delafossite CuAlO2 (space group R-3m) | rigid-ion Morse (force field) | V/N: 9.8 Å3/atom [measured: volume 10.04 Å³/atom (diffraction)]